N12 predicts that CoNi3Cu2 [P3m1] has a mean density of states in a window of roughly ±0.2 eV centred on E_F of 0.979 states/eV per atom, a spin polarization near E_F of -64.17 % and a maximum spin magnetic moment on a single atom of 1.608 μB. DFT-LDA predicts that a sheet of WReSeS3 (+2% uniaxial strain along a shortest lattice vector, other dimensions held) has a mean density of states in a window of roughly ±0.2 eV centred on E_F of 0.565 states/eV per atom. DFT-LDA predicts that ZrNiGe2 [P4/nmm] has a mean density of states in a window of roughly ±0.2 eV centred on E_F of 0.621 states/eV per atom. HSE06 hybrid DFT gives Ti4Mo3 [Cm] (P = 5 GPa) a mean density of states in a window of roughly ±0.2 eV centred on E_F of 0.731 states/eV per atom. DFT-LDA gives Sc5Ag4Al [P4/mmm] (remark: doubtful: the average over energy may be far from the value at the Fermi level itself, and can even change the other way) a mean density of states in a window of roughly ±0.2 eV centred on E_F of 0.786 states/eV per atom. DFT-LDA gives NbRu5Al4 [P4/mmm] (P = 3 GPa) a mean density of states in a window of roughly ±0.2 eV centred on E_F of 0.620 states/eV per atom. DFT (PBEsol) gives BaLaC [P4/nmm] a mean density of states in a window of roughly ±0.2 eV centred on E_F of 0.813 states/eV per atom. DFT (PBEsol) gives CrMn2Co [Fm-3m] (biaxially strained by +1.6% in the (110) plane) (remark: doubtful) a mean density of states in a window of roughly ±0.2 eV centred on E_F of 0.355 states/eV per atom, a mean Fermi velocity ⟨v_F⟩ of 3.277 10⁵ m/s, a spin polarization near E_F of 23.92 %, a maximum spin magnetic moment on a single atom of 2.437 μB, a magneto-crystalline anisotropy energy per atom (positive values indicate an easy axis) of -0.005 meV/atom and a magnetocrystalline anisotropy energy per unit volume (positive values favor an easy axis) of -0.075 MJ/m³. DFT-LDA predicts that HfZrTa2NbC5 [Imm2] (-1.5% biaxial strain in the (001) plane) has a mean density of states in a window of roughly ±0.2 eV centred on E_F of 0.318 states/eV per atom. r2SCAN meta-GGA predicts that Mg4PbP2As2 [P4/mmm] (remark: doubtful: the average over energy may be far from the value at the Fermi level itself, and can even change the other way) has a mean density of states in a window of roughly ±0.2 eV centred on E_F of 0.606 states/eV per atom. DFT (PBEsol) gives MnPd2Al4 [R-3m] a mean density of states in a window of roughly ±0.2 eV centred on E_F of 0.621 states/eV per atom, a spin polarization near E_F of -65.54 %, a maximum spin magnetic moment on a single atom of 1.991 μB and a μ_orb of the most magnetic element of 0.042 μB. r²SCAN+rVV10 gives Ti5Ge [P-62m] a mean density of states in a window of roughly ±0.2 eV centred on E_F of 1.067 states/eV per atom. DFT (PBEsol) predicts that TaIr3Ga2 [P4/mmm] (P = 5 GPa) has a mean density of states in a window of roughly ±0.2 eV centred on E_F of 0.271 states/eV per atom, a shear modulus (VRH average) of 122.7 GPa, an E_Hill of 322.7 GPa, an elastic stiffness c12 of 166.7 GPa, an elastic stiffness c13 of 226.1 GPa and an elastic stiffness c33 of 409.3 GPa. BEEF-vdW gives GeSiC [Ima2] (at 3 GPa) a mean density of states in a window of roughly ±0.2 eV centred on E_F of 0.386 states/eV per atom. OFR2 predicts that Ta5V4Co [P4/mmm] has a mean density of states in a window of roughly ±0.2 eV centred on E_F of 1.301 states/eV per atom. MN15-L predicts that PdCu2Si [I4/mmm] has a mean density of states in a window of roughly ±0.2 eV centred on E_F of 0.295 states/eV per atom and a mean Fermi velocity ⟨v_F⟩ of 8.347 10⁵ m/s. r2SCAN meta-GGA predicts that CeAu2Si2 [I4/mmm] has a mean density of states in a window of roughly ±0.2 eV centred on E_F of 0.994 states/eV per atom, a spin polarization near E_F of 72.68 % and a maximum spin magnetic moment on a single atom of 0.934 μB. Experimentally, it has an ordered moment of 1.29 μB (for Ce, 5 K, ordered moment of the A-type antiferromagnet). DFT (PBEsol) gives In4N2AsSb [P-4m2] (under uniaxial strain of +1.5% in the [100] direction, other dimensions fixed) a mean density of states in a window of roughly ±0.2 eV centred on E_F of 0.263 states/eV per atom, a strain-induced change in total energy of 1.667 meV/atom and a uniaxial tensile stress (negative in compression) of 1.657 GPa. N12 predicts that IrCu3 [C2/m] has a mean density of states in a window of roughly ±0.2 eV centred on E_F of 0.681 states/eV per atom and a mean Fermi velocity ⟨v_F⟩ of 3.742 10⁵ m/s. MS-B86bl predicts that CaLuSi2 [Amm2] has a mean density of states in a window of roughly ±0.2 eV centred on E_F of 0.485 states/eV per atom and a mean Fermi velocity ⟨v_F⟩ of 4.221 10⁵ m/s. DFT-LDA gives BaIrPtO6 [P312] (biaxially strained by +1% in the (0001) plane) a mean density of states in a window of roughly ±0.2 eV centred on E_F of 0.647 states/eV per atom, a spin polarization near E_F of -5.61 % and a maximum spin magnetic moment on a single atom of 0.723 μB. r2SCAN meta-GGA predicts that Cr5Ir [P4/mmm] (P = 4 GPa) (remark: doubtful) has a mean density of states in a window of roughly ±0.2 eV centred on E_F of 0.540 states/eV per atom, a spin polarization near E_F of 57.55 % and a maximum spin magnetic moment on a single atom of 1.938 μB. BEEF-vdW predicts that Sr2MnReO6 [Fm-3m] (remark: doubtful) has a mean density of states in a window of roughly ±0.2 eV centred on E_F of 0.477 states/eV per atom, a spin polarization near E_F of -24.97 % and a maximum spin magnetic moment on a single atom of 3.807 μB. rev-vdW-DF2 predicts that YPt2B2C (yttrium platinum borocarbide) [I4/mmm] (uniaxial [001] strain of +1%) has a mean density of states in a window of roughly ±0.2 eV centred on E_F of 0.363 states/eV per atom.